DFT results

r2SCAN+D3(BJ) gives AsSe$_5$F (P1) a mean atomic volume of 26.0 A^3/atom.
B3PW91 predicts that cubic perovskite SrSiO$_3$ has a mean atomic volume of 9.8 A^3/atom. In the lab, SrSiO3 (C2/c) shows a volume of 14.87 Å³/atom (293 K, diffraction).
EAM (force field) predicts that intermetallic TiAu$_4$ (I4/m) (+0.75% uniaxial strain along [100]) has a mean atomic volume of 17.4 A^3/atom.
DFT (PBEsol) predicts that CdN6 (C2) (at 10 GPa) has a mean atomic volume of 10.8 A^3/atom.